Within HSE03, Hf3SnO8 (Pmmm) is found to have a computed band gap of 3.29 eV.
Within HSE06@PBE, InGaAl2N4 (P-6m2) is found to have a computed band gap of 2.52 eV.
Within AM05, AlGaNAs (P1) (Cm-ordered, unlike-pair fraction 67%) is found to have a computed band gap of 0.00 eV.
La<sub>2</sub>AgAl (P4/mmm) (at p = 6 GPa) was studied in GGA-PBE, where its computed band gap equals 0.00 eV.
Within GGA-PBEsol, Ba<sub>2</sub>ZrTiO<sub>6</sub> (Pmm2) (at p = 6 GPa) is found to have a computed band gap of 2.33 eV. In experiments on Ba2ZrTiO6 (alloy, Pm-3m) at ambient pressure, the band gap is 3.3 eV (diffuse reflectance).
Within PBEsol+SOC, WO<sub>3</sub> (R-3c) (at the lattice parameters of TeO<sub>3</sub>) is found to have a computed band gap of 1.28 eV. In the lab, unstrained WO3 (phase not stated) shows a band gap of 2.7 eV (indirect, approximate).
Within PBE+D3(BJ), orthorhombic Mg4SSeTe2 (Pmm2) is found to have a computed band gap of 1.85 eV.
Sr<sub>2</sub>TiSnO<sub>6</sub> (Pmm2) was studied in GGA-PBEsol, where its computed band gap equals 2.31 eV.
Within GGA-PBE, CdZnSeTe (P3m1) is found to have a computed band gap of 0.65 eV.
K<sub>3</sub>HI<sub>2</sub> (P4/mmm) was studied in r²SCAN+D3(BJ), where its computed band gap equals 4.00 eV.
NaCoCl3 (Cmcm) (-0.8% biaxial strain in the (001) plane) was studied in GGA-PBEsol, where its computed band gap equals 0.00 eV.
ordered AlP<sub>0.5</sub>As<sub>0.5</sub> (P-4m2) (at the lattice parameters of Ga<sub>2</sub>PAs) was studied in GW (G0W0@PBE), where its computed band gap equals 1.87 eV.